Calculated properties

According to HSE06@PBE, ordered W0.5Mo0.5O3 (P4/mmm) has a calculated bandgap of 1.77 eV. At the PBE+D3(BJ) level, TaBiSe4 (P-6m2) ((0001) in-plane biaxial strain of -1.5%) shows a calculated bandgap of 0.00 eV. According to HSE06@PBE, ZrCl4 (P2/c) (P = 2 GPa) has a calculated bandgap of 4.88 eV. At the TPSS level, L12 AgCu3 ((001) in-plane biaxial strain of -1%) shows a calculated bandgap of 0.00 eV. At the LDA (VWN) level, Pt2PdFe (Pmmm) (applied [010]–[100] shear of +2.25%) shows a calculated bandgap of 0.00 eV. According to GGA-PBEsol, NbTaZrN3 (Amm2) (-1.5% axial strain in the [100] direction) has a calculated bandgap of 0.00 eV. According to vdW-DF-cx, Y2GeSiO7 (Cm) has a calculated bandgap of 4.36 eV. According to PBE+D3(BJ), ordered Hf0.75Zr0.25Se2 (C2/m) (chemically ordered, C2/m) has a calculated bandgap of 0.18 eV. According to HSE06@PBE, PbZnSe2 (P3m1) has a calculated bandgap of 1.22 eV. According to PW91, Ni (I4/mmm) has a calculated bandgap of 0.00 eV. Measurements on Ni (Fm-3m) find a band gap of 0 eV (a metal, no gap). At the HSEsol level, a sheet of Pt2SeTe shows a calculated bandgap of 0.00 eV. At the PBE0@PBE level, Li3PS2Se2 (P-42_1m) (Cmm2-ordered, unlike-pair fraction 29%) (remark: doubtful: the cells may differ in a second way, such as a distortion that only some of them made, so their differences needn't come from the stated change) shows a calculated bandgap of 3.73 eV. According to HSE06@PBE, CdSn3O4 (C2/m) has a calculated bandgap of 1.67 eV. According to r²SCAN, Hf3S4Se2 (P-3m1) has a calculated bandgap of 0.97 eV. At the GGA-PBE level, ZrSiC2 (Cm) shows a calculated bandgap of 0.34 eV. At the LDA level, 2H-WS2 (P63/mmc) shows a calculated bandgap of 0.75 eV. When WS2 (P63/mmc) is measured, the band gap is 1.35 eV (2H, single crystal, 300 K, indirect, optical absorption). At the PBE+D3(BJ) level, Ga2NP (Cm) (+1.5% uniaxial strain along [001], other dimensions held) shows a calculated bandgap of 0.00 eV. According to GGA-PBEsol, FeLaO3 (R-3c) (P = 12 GPa) has a calculated bandgap of 0.00 eV. At the BLYP level, NbZr6N7 (R-3m) ((0001) in-plane biaxial strain of -0.5%) shows a calculated bandgap of 0.00 eV. At the HSE06@PBE level, defect chalcopyrite Ga2CdTe4 (I-4) shows a calculated bandgap of 1.78 eV. According to r²SCANh, MgSr2BaGe2O8 (P-3m1) has a calculated bandgap of 5.32 eV. According to GGA-PBEsol, hexagonal ZnSe has a calculated bandgap of 1.27 eV. When it is measured, the band gap is 2.8 eV (wurtzite). At the HSE level, B2NP (P-6m2) shows a calculated bandgap of 0.77 eV. According to r²SCAN, Sr3NP (Pm-3m) has a calculated bandgap of 0.77 eV. According to LDA, tetragonal SnSrO3 (I4/mcm) has a calculated bandgap of 1.70 eV. When SnSrO3 (Pnma) is measured, the optical gap is 4.1 eV (roughly, an indirect gap, at an unstated temperature). At the GGA-PBEsol level, NiCO3 (R-3c) (ε = +2% along [11-20], all other strain components zero) shows a calculated bandgap of 1.40 eV. According to rSCAN, ordered Ga0.4Al0.6As (R3m) has a calculated bandgap of 1.63 eV. At the HSE06@PBE level, Li3As (P6_3/mmc) (at the lattice parameters of Li3Sb) shows a calculated bandgap of 1.47 eV. According to LDA, TaScMg2 (Pmm2) ((001) in-plane biaxial strain of +0.8%) has a calculated bandgap of 0.00 eV. At the GGA-PBE level, Al2YLaO6 (I-42m) shows a calculated bandgap of 3.70 eV. According to rev-vdW-DF2, marcasite-type RuSb2 ((001) in-plane biaxial strain of -1%) (remark: doubtful: the gap is so narrow that the bands may be crossed or inverted) has a calculated bandgap of 0.05 eV. Experimentally, unstrained RuSb2 (marcasite, Pnnm) has a band gap of 0.29 eV (single crystal, electrical resistivity). At the r²SCAN level, ZrPbO3 (P4mm) (at the lattice parameters of PbTiO3) shows a calculated bandgap of 2.54 eV.